{"compound": "gold aluminum sulfide (AuAlS2)", "space_group": "P63/mmc, #194", "method": "PBE0", "calculated smallest direct gap [eV]": 3.428}
{"compound": "trigonal BaSi2", "space_group": "P-3m1", "system": "-2.4% uniaxial strain along [11-20]", "experimental value": "BaSi2 (high-pressure form, EuGe2 type, P-3m1): density 4.26 g/cm³; unstrained BaSi2 (P-3m1): a = 4.065, c = 5.347 Å (polycrystal, powder XRD)", "method": "DFT (r2SCAN)", "lattice constant a [Å]": 4.056, "lattice constant c [Å]": 5.406, "density [g/cm³]": 4.241, "mean distance to the nearest neighbour [Å]": 2.712, "shortest distance from Ba to its first shell of neighbours [Å]": 3.306, "longest distance from Ba to its first shell of neighbours [Å]": 3.316}
{"compound": "As3BiCd4K2Na2", "space_group": "I4mm, #107", "method": "PET-OMat-S (machine-learned potential)", "shear modulus (Hill average) [GPa]": 10.25, "Young's modulus (Hill average) [GPa]": 26.58, "highest zone-centre vibration of the computed cell [cm⁻¹]": 158.6, "energy of mixing from KNaCd2Bi2 and KNaCd2As2 in the P4mm structure [meV/atom]": 18.18, "Poisson's ratio (Hill average)": 0.296, "longitudinal speed of sound in a polycrystal [km/s]": 2.697}
{"compound": "C2Nb3P2Ti", "space_group": "P3m1, #156", "method": "DFT (r2SCAN)", "resistivity from phonons at 300 K (in the basal plane) [μΩ cm]": 18.28, "resistivity from phonons at 300 K (along c) [μΩ cm]": 16.13, "electron-phonon coupling constant λ": 0.296, "electrons' mean free path at 300 K [nm]": 9.938}